Task: estimate the LAK result for Sn2YKO6 (#38).
Answer: V/N 13.4 Å3/atom

Q: What does MACE-MPA-0 (machine-learned potential) give for sodium bismuth disulfide (#43)?
A: The V/N is 24.5 Å3/atom.

Q: What does MACE-MPA-0 (machine-learned potential) give for GeSiO4 (#5) ((001) biaxial strain, ε = -1.2%)?
A: The V/N is 16.2 Å3/atom.

Task: estimate the GGA-PBE result for MnB12CAs (#46).
Answer: V/N 8.3 Å3/atom

Task: estimate the PET-MAD-S 1.6+D3(BJ) (machine-learned potential) result for magnesium orthogermanate (#164) (+1.6% uniaxial strain parallel to [11-20]).
Answer: V/N 10.9 Å3/atom
When unstrained Mg2GeO4 (Fd-3m) is measured, the volume is 10.01 Å³/atom (diffraction).

Q: What does r²SCAN give for aluminium arsenide ((001) biaxial strain, ε = +1.5%)?
A: The V/N is 23.3 Å3/atom.
In the lab, unstrained AlAs (F-43m) shows a volume of 22.67 Å³/atom (diffraction).

Task: estimate the GGA-PBEsol result for Ba4TeSe3 (#221).
Answer: V/N 37.2 Å3/atom

Task: estimate the DFT-LDA result for AlGaIn2As4 (#25).
Answer: V/N 24.7 Å3/atom

Task: estimate the PBE+D3(BJ) result for Na5SbF2 (P4/mmm) (at 12 GPa).
Answer: V/N 15.9 Å3/atom

Q: What does PET-MAD-S 1.6 (machine-learned potential) give for Mo4WZrN6 (#156) (-1.2% uniaxial strain parallel to [1-100])?
A: The V/N is 10.3 Å3/atom.

Task: estimate the GGA-PBEsol result for Mg2BaP2 (#164).
Answer: V/N 24.5 Å3/atom

Q: What does bond-order (force field) give for Cd4Se3Te (#156) (+1.5% uniaxial strain parallel to [0001])?
A: The V/N is 29.2 Å3/atom.

Q: What does GGA-PBE give for In2Ga3Sb5 (R3m) (-1% biaxial strain in the (0001) plane)?
A: The V/N is 32.1 Å3/atom.

Task: estimate the MACE-MPA-0 (machine-learned potential) result for GaAlO3 (#155).
Answer: V/N 9.3 Å3/atom

Q: What does PET-MAD-S 1.6 (machine-learned potential) give for technetium mononitride (#221)?
A: The V/N is 11.0 Å3/atom.

Task: estimate the GFN1-xTB (tight binding) result for rock-salt TiN (Fm-3m).
Answer: V/N 9.2 Å3/atom
Experiment gives TiN (Fm-3m) a volume of 9.49 Å³/atom (diffraction).

Task: estimate the GGA-PBEsol result for NiPdGeSi (#31) ((001) biaxial strain, ε = -0.8%).
Answer: V/N 13.8 Å3/atom

Task: estimate the PBE+U result for RhEuLi (#62).
Answer: V/N 21.1 Å3/atom

Task: estimate the rVV10 result for SnVSe4 (#10) (-1.5% uniaxial strain parallel to [010]).
Answer: V/N 24.1 Å3/atom

Q: What does GFN1-xTB (tight binding) give for Ge4Sn (I-4m2)?
A: The V/N is 25.8 Å3/atom.

Task: estimate the SevenNet-0 (machine-learned potential) result for Zn2CdMg3O6 (#8).
Answer: V/N 13.0 Å3/atom

Task: estimate the DFT-LDA result for InPtCe (#189).
Answer: V/N 21.3 Å3/atom

Task: estimate the vdW-DF result for Rh2S3 (R-3c).
Answer: V/N 17.7 Å3/atom
In experiments on Rh2S3 (Pbcn), the volume is 15.54 Å³/atom (diffraction).

Task: estimate the GGA-PBE result for MoW7 (#115) (+0.8% uniaxial strain parallel to [001]).
Answer: V/N 16.4 Å3/atom